compound	symmetry	case	theory	remark	result	experiment
wurtzite GeC	No. 186	-	GFN1-xTB (tight binding)	-	hole mass (harmonic mean over directions) 0.581 m_e	-
rock-salt PbSe	No. 225	ε_[001] = +3.6%, uniaxial	GGA-PBE	-	hole mass (harmonic mean over directions) 0.135 m_e; energy relative to the unstrained cell 11.47 meV/atom; uniaxial stress, positive in tension 3.227 GPa	unstrained PbSe (Fm-3m): hole mass = 0.34 m_e (weighted average)
zinc-blende InP	No. 216	-	GLLB-SC	-	hole mass (harmonic mean over directions) 0.181 m_e	hole mass = 0.6 m_e (298 K, density-of-states)
cubic InB₃N₄	No. 215	-	PBEsol+D3	doubtful	hole mass (harmonic mean over directions) 1.013 m_e	-
Sr2ZnN2	I4/mmm	on the lattice of Ca2ZnN2	GGA-PBE	-	hole mass (harmonic mean over directions) 0.624 m_e	-
trigonal LaYO₃	No. 156	at p = 1.5 GPa	GGA-PBEsol	doubtful	hole mass (harmonic mean over directions) 1.117 m_e	-
zinc-blende AlP	F-43m	+1% uniaxial strain along [001]	GLLB-SC	-	hole mass (harmonic mean over directions) 0.393 m_e	-
Ga2AlN3	I-4m2	-	GGA-PBEsol	-	hole mass (harmonic mean over directions) 0.460 m_e	-
oldhamite (CaS)	-	at p = 1 GPa	GGA-PBE	-	hole mass (harmonic mean over directions) 0.500 m_e; shear modulus (Hill average) 40.94 GPa; Young's modulus (Hill average) 100.4 GPa; elastic constant C11 133.7 GPa; elastic constant C12 24.97 GPa	-
tetragonal Y₂AsPO₈	No. 119	-	rSCAN	-	hole mass (harmonic mean over directions) 3.462 m_e	-
hexagonal Na₃Sb	-	-	BLYP+D3(BJ)	-	hole mass (harmonic mean over directions) 0.298 m_e	-
antifluorite Rb2Se	Fm-3m	-	GLLB-SC	doubtful	hole mass (harmonic mean over directions) 3.066 m_e	-
delafossite ScCuO2	R-3m	-	TASK	doubtful	hole mass (harmonic mean over directions) 1.002 m_e	-
InGaN2	P-4m2	-	GGA-PBEsol	doubtful: the gap is so narrow that the bands may be inverted	hole mass (harmonic mean over directions) 0.109 m_e	-
zinc-blende CdTe	No. 216	-	GGA-PBEsol	-	hole mass (harmonic mean over directions) 0.137 m_e; shear modulus (Hill average) 14.04 GPa; Young's modulus (Hill average) 37.84 GPa; elastic constant C11 52.74 GPa; elastic constant C12 35.75 GPa	hole mass = 0.63 m_e, shear modulus = 14.2 GPa, Young's modulus = 37.3 GPa, C11 = 53.8 GPa (single crystal, 300 K), C12 = 36.5 GPa (zinc blende)
orthorhombic Al₃PAsSb	No. 44	-	TPSS	-	hole mass (harmonic mean over directions) 0.264 m_e	-